Simulation summary

orthorhombic HfSn₃O₈ (C222), using the HfTi₃O₈ cell parameters by r2SCAN+D3(BJ)-ATM => mean electronic relative permittivity 3.548, long-wavelength refractive index (mean over directions) 1.884
orthorhombic FeCoNi₂ (Pmm2) by optB86b-vdW => net magnetic moment 1.35 μB/atom
rhombohedral ordered Ga₀.₂Al₀.₈Sb (R3m) by GGA-PBEsol => hole mass (harmonic mean over directions) 0.131 m_e, shear modulus (Hill average) 29.45 GPa, Young's modulus (Hill average) 74.63 GPa, elastic constant C11 97.81 GPa, elastic constant C12 33.94 GPa
Ti2V2Si3Ge (Pm), +2.4% uniaxial strain along [100] by GGA-PBE => volume 14.6 Å³/atom
tetragonal Li₆HgO₄ (P4₂/nmc) by PBEsol+U => mean electron effective mass 0.50 m_e
HgI₂, isolated sheet by GGA-PBE => ionization energy 6.24 eV
tetragonal Mn₆RuPtO₂ (P4/mmm) by GGA-PBEsol => volume 11.8 Å³/atom
MoS₂, isolated sheet by Stillinger-Weber (force field) (remark: without LO-TO splitting) => highest zone-center phonon frequency 506 cm-1
Ni by SCAN => volume 10.3 Å³/atom; vs measured: volume = 10.94 Å³/atom (293 K, diffraction)
TaS₂, isolated sheet by GGA-PBE => work function 5.89 eV
MgZn3O4 (P-4m2), +3% uniaxial strain along [110] by GGA-PBEsol (remark: without LO-TO splitting) => highest zone-center phonon frequency 583 cm-1
monoclinic AuTlMn₃O₈ (Cm) by GGA-PBE => calculated band gap 0.00 eV